Calculated properties

compound & symmetry & case & measured & functional & remark & calculated band-gap energy [eV] \\
\hline
Pb4Hf3O10 & I4/mmm & - & - & HSE06 & - & 3.16 \\
C20H18 & C2 & +3.6% biaxial strain in the (001) plane & - & LDA & - & 2.94 \\
Ag3CuRu2 & Amm2 & +1.5% biaxial strain in the (001) plane, other dimensions held & - & PBEsol & - & 0.00 \\
Hg2NI & P63/mmc & - & - & HSE06 & - & 1.55 \\
Ba2CdS3 & P-3m1 & - & - & TASK & - & 3.45 \\
C4H12Si & Pnma & - & - & PBEsol+D3(BJ) & - & 5.82 \\
AlB4N3As2 & R3m & - & - & r2SCAN & - & 0.00 \\
C7H9NO2Se & P1 & +1.2% uniaxial strain along [001] & - & HSEsol & - & 5.16 \\
In3GaP3As & P3m1 & - & - & M05-2X & - & 3.00 \\
C12H8O4S4 & C2221 & +1.2% biaxial strain in the (001) plane & - & sX-LDA & - & 1.98 \\
In4Al2N5As & P3m1 & on the lattice of In4Ga2N5As & - & LDA & - & 0.00 \\
Ge2SnS2Te & P3m1 & - & - & HSE06 & - & 0.57 \\
BaCaAl4Se4Te4 & C222 & - & - & GW (G₀W₀@HSE06) & - & 3.48 \\
Zn2Ge2AsP2Sb & P1 & on the lattice of Zn2Sn2AsP2Sb & - & PBEsol & doubtful: the gap is so narrow that the bands may be crossed or inverted & 0.03 \\
MgMn2Hg2Te5 & Cm & no spin & - & PBEsol & - & 0.00 \\
gamma-InSe & - & -2.4% biaxial strain in the (10-10) plane & unstrained InSe (rhombohedral, R3m): band gap = 1.32 eV (indirect) & HSE06+D3 & - & 1.16 \\
Zn2SSe & Cm & - & - & LDA & - & 1.68 \\
Hf4VSSe9 & P3m1 & - & - & HSE06+D3(BJ) & - & 0.00 \\
CsUZrTe5 & Pmma & - & - & r2SCAN & - & 0.00 \\
Cs2InSbI6 & Fm-3m & - & - & LC-ωPBE & doubtful: the run may have ended in a false, metastable or unconverged electronic or spin state & 5.53 \\
Ga6PAs5 & Cm & -2% biaxial strain in the (010) plane & - & HSE06@PBE & - & 1.56 \\
CuNb2O6 & P4_2/mnm & - & CuNb2O6 (phase not stated): band gap = 1.9 eV (powder, p-type, solution combustion synthesis, calcined at 600 C) & HSE06 & - & 2.70 \\
LuNb2Al4 & I4/mmm & - & - & OFR2 & - & 0.00 \\
RbCdCl2Br & P4/mmm & - & - & HSE06 & - & 2.62 \\
ScPtAuCu & Pmmm & - & - & HSE06 & - & 0.00 \\
BiAs3Se6 & P21/m & +1.5% biaxial strain in the (001) plane, other dimensions held & - & B3LYP & - & 1.47 \\
C7H5Br2NO2 & P-1 & at 1 GPa & - & HSE06+D3(BJ) & - & 3.68 \\
In2Al3AsBi4 & R3m & - & - & HSE06 & - & 0.00 \\
CrRh2Pb & I4/mmm & +1% biaxial strain in the (001) plane & - & TM & - & 0.00 \\
Ta6SiC2 & P-6 & - & - & MS-B86bl & - & 0.00 \\
α-oxygen (O) & - & started as C2/m & - & DD-RSH-CAM & - & 11.25 \\
C54 RuAl2 & - & +2% biaxial strain in the (001) plane, other dimensions held & unstrained RuAl2 (Fddd): band gap = 0.3 eV (polycrystal, 95% dense, Arrhenius fit of resistivity above 500 K) & HSE12 & - & 0.85 \\